r2SCAN predicts that tetragonal Zn4PtLa5 (1 1 0) [P4/mmm, No. 123] (10.4-Å-thick slab) has a mean nearest-neighbor separation of 3.068 angstrom, a film thickness (nucleus to nucleus) of 8.096 angstrom and a separation of the closest pair of atoms of 2.945 angstrom.

WC gives a (11-20)-oriented film of Al2PtCa (approximately 9 Å thick, indexed in the unit cell of the ordered structure) an electronic density of states near the Fermi level (within about 0.2 eV) of 0.473 states/eV per atom.

PBEsol gives tetragonal NiHf4Ge (1 0 0) [I422, No. 97] (6.5-Å-thick slab) an E_surf of 2.30 J m-2.

PBEsol gives rhombohedral ZnRu4V3 (11-20) [R-3m, No. 166] (4.2-Å-thick slab) an E_surf of 2.63 J m-2.

r2SCAN predicts that Mn_{Co} in cubic ZnCo2Zr [Fm-3m, No. 225] (1 in every 16 substituted) (remark: doubtful) has an electronic density of states near the Fermi level (within about 0.4 eV) of 0.390 states/eV per atom, a spin polarisation near the Fermi level of -4.19 %, a total spin moment per cell of 4.382 Bohr magnetons and a largest on-site spin moment of 3.738 Bohr magnetons.

r2SCAN predicts that cubic KCsSiH6 [F-43m, No. 216] has a formation enthalpy of -0.25 eV/atom.

HSE06 gives hexagonal Co5Ir (10-10) [P-62m, No. 189] (7.5-Å-thick slab) a net spin moment of 1.81 μB per atom.

LDA gives Fe_{Ti}⁰ in trigonal Al3FeTi3Si2 [P31m, No. 157] (cell size N_atoms = 27) (remark: doubtful) a total spin moment per cell of 1.598 Bohr magnetons.

HSE06 gives rhombohedral Al4CoRhRu2 (11-20) [R3m, No. 160] (6.2-Å-thick slab) a work function of 4.70 eV.

OFR2 gives Sr_{La} (next to 4 Al and 4 Mg) in trigonal Al2La3Mg [P-3m1, No. 164] (1 in every 18 substituted) an electronic density of states near the Fermi level (within about 0.4 eV) of 0.763 states/eV per atom.

PBEsol+D3(BJ) predicts that monoclinic Al3B2P4As (0 1 0) [Cm, No. 8] (5.3-Å-thick slab) has a work function of 5.28 eV.

Experimentally, undoped GaSe (P63/mmc) has a band gap of 2.0 eV. HSE06+D3(BJ) predicts that Fe_{Ga} in 2H β-gallium(II) selenide (1 in every 16 substituted) (remark: doubtful) has a calculated maximum gap around the Fermi energy of 0.634 eV.

PBEsol gives trigonal MnBa3Ge2O8 [P-3m1, No. 164] a largest on-site spin moment of 4.080 Bohr magnetons.

PBEsol gives orthorhombic iron dititanate (0 0 1) [Cmcm, No. 63] (5.0-Å-thick slab) a net spin moment of 0.50 μB per atom.

PET-MAD-S 1.6 (machine-learned potential) gives V_{In}⁰ in monoclinic In2Cu9Sc [C2/m, No. 12] (36-atom cell, chemical potentials of the pure elements) a formation enthalpy of 1.53 eV.

SCAN gives a neutral Al vacancy (next to 4 Sb) in InAl3P2Sb2 [P3m1] (32-atom cell, from the pure elements) (remark: doubtful: it includes the strain energy of another functional's geometry) a formation enthalpy of 2.38 eV.

HSE06 gives a (100)-oriented film of CuYbSb2 (ca. 13 Å thick, outermost ytterbium exchanged for lutetium) a calculated band gap E_g of 0.00 eV.

mBEEF gives cubic NbTaSrBaO6 [F-43m, No. 216] an atomic volume of 13.5 Å^3/atom.

HSE06 predicts that tetragonal AlTi8 (0 0 1) [I4/mmm, No. 139] (7.9-Å-thick slab) has an electronic density of states near the Fermi level (within about 0.2 eV) of 0.720 states/eV per atom.

LDA gives W_{V} in hexagonal VNb2TaN4 [P-6m2, No. 187] (1 in every 4 substituted) an electronic density of states near the Fermi level (within about 0.4 eV) of 0.133 states/eV per atom.

SG4 predicts that Cr_{Ru} in hexagonal Ru2B3 [P6_3/mmc, No. 194] (1 in every 16 substituted) has an electronic density of states near the Fermi level (within about 0.4 eV) of 0.223 states/eV per atom.

PBEsol gives rhombohedral HfYN2 [R-3m, No. 166] an electronic density of states near the Fermi level (within about 0.2 eV) of 0.216 states/eV per atom, a Fermi-surface average of v_F of 8.988 10⁵ m/s, a polycrystalline shear modulus in the Voigt-Reuss-Hill approximation of 164.6 GPa, an aggregate Young's modulus Y (VRH) of 397.2 GPa, an elastic stiffness constant C11 of 435.3 GPa and an elastic stiffness constant C12 of 107.8 GPa.

HLE16 gives Cr substituting for Mg in antifluorite Mg2Ge [Fm-3m] (1 in 32) a total spin moment per cell of 3.999 Bohr magnetons and a largest on-site spin moment of 4.311 Bohr magnetons.

r2SCAN predicts that Pt_{Au}⁰ (site 2 of 2) in tetragonal ZnAu2Pt [I-4m2, No. 119] (32-atom cell, chemical potentials of the pure elements) has a formation enthalpy of -0.09 eV.